First-principles data

With PET-OMat-S (machine-learned potential), we obtain for Sb2RuFeO6 (R3) an atomic volume of 13.3 Å3/atom.
With r2SCAN+D3(BJ), we obtain for GeSSe (P3m1) an atomic volume of 21.2 Å3/atom.
Calculations on KTO (Cmcm) with PW91 yield an atomic volume of 20.3 Å3/atom. Experimentally, KTaO3 (Pm-3m) has a volume of 12.69 Å³/atom (298 K, diffraction).
With PET-OMat-S (machine-learned potential), we obtain for Hf3Nb3C2N4 (C2/m) an atomic volume of 11.6 Å3/atom.
With DFT (PBE), we obtain for Hf1 N4 Nb3 (Pmm2) an atomic volume of 10.9 Å3/atom.
Calculations on phenacite-type germanium(IV) nitride with PBE+D3(BJ) yield an atomic volume of 12.6 Å3/atom.
With PET-MAD-S 1.6 (machine-learned potential), we obtain for Al1 Bi1 In1 P1 (Pmm2) an atomic volume of 28.5 Å3/atom.
With PBE+D3, we obtain for tin (P43212) an atomic volume of 31.1 Å3/atom. As measured, Sn (I41/amd) has a volume of 27.05 Å³/atom (diffraction).
With GFN1-xTB (tight binding), we obtain for hcp rhodium metal an atomic volume of 14.4 Å3/atom. In experiments on Rh (Fm-3m), the volume is 13.75 Å³/atom (diffraction).
Calculations on Al1 In1 Se3 (C2/m) with DFT (PBE) yield an atomic volume of 25.2 Å3/atom.
With PET-OMAD-S (machine-learned potential), we obtain for cubic PTO (Pm-3m) an atomic volume of 12.0 Å3/atom. Measurements on PbTiO3 (P4mm) find a volume of 12.63 Å³/atom (diffraction).
Calculations on HfSnSe4 (P-4m2) with DFT (PBEsol) yield an atomic volume of 24.3 Å3/atom.